Calculated properties

1. TlAlPAs in P3m1: DFT (PBE) volume 25.9 Å³/atom
2. SiO2 in I-4m2, ε_biax = -1.5% in the (100) plane: Vashishta (force field) volume 20.2 Å³/atom; vs observed: unstrained SiO2 (P3221): volume 13.03 Å³/atom (diffraction)